Computed values

Formula	Symmetry	Method	Remark	Theoretical band gap Eg [eV]	observed
CaZn2(AsO4)2	P-1	HSE06	-	4.94	-
CaAu10In	Pmmm, #47	r2SCAN	-	0.00	-
Ca5Ge3O11	P-1	HSE06	-	5.19	-
Na3In3SnS8	R-3m, #166	r2SCAN	-	1.93	-
CuCrZrS4	P2, #3	HSE06	-	1.44	-
K2HfSe3	C2/m, #12	HSE06	-	2.83	-
Ba2Zn3Sb2O2	I4/mmm, #139	HSE06	-	0.31	-
BaLaFe2O6	Fm-3m, #225	r2SCAN+U	-	0.00	-
Sr3EuHf4O12	Pm	r2SCAN	-	0.70	-
Ba3Pd4Bi2Sb2	P-3m1, #164	r2SCAN+rVV10	-	0.00	-
FrGdTe4	P4/nbm, #125	HSE06	-	0.78	-
BaPbMnS3	Cmcm, #63	HSE06	-	2.34	-
NaTiVF6	C2/c, #15	HSE06	-	2.79	-
hexagonal diamond Si	P63/mmc	GW (G0W0@r2SCAN)	-	1.15	band gap = 1.2 eV (4-layer polytype, optical transmission)
ThSnCl6	P-31c, #163	r2SCAN+rVV10	-	3.41	-
BaCuCmO2(BO3)	P4bm, #100	r2SCAN	-	0.54	-
Rb2ReClF5	I4mm	HSE06	-	3.88	-
C4H9FNO3P	P2_12_12_1, #19	HSE06	-	7.43	-
LaCeAg2O2Te2	P4mm, #99	r2SCAN	-	0.87	-
Cu3TaNbO8	P1, #1	HSE06	-	3.29	-
CsKNaBi	P-3m1, #164	HSE06	-	0.54	-
La6GeSe4	Cmcm, #63	r2SCAN+rVV10	-	0.00	-
Y3ZnSn3	C2/m	r2SCAN	-	0.00	-
Gd6CrSi2S14	P1, #1	HSE06	-	1.65	-
LiEuSb	Pnma, #62	r2SCAN+rVV10	-	0.00	-
TlBiVCl6	P-31c	HSE06	-	3.10	-
GeNbS3	Pnma, #62	HSE06	-	0.00	-
C4H10N8O6	P-1	HSE06	-	2.91	-
Dy2Co2Al	Immm, #71	r2SCAN	4f levels left out	0.00	-
haidingerite (CaHAsO4·H2O)	-	HSE06	-	6.28	-
FrAuPuSe3	Cmcm	HSE06	-	0.55	-
RbNaF2	P4/nmm	HSE06	-	7.75	-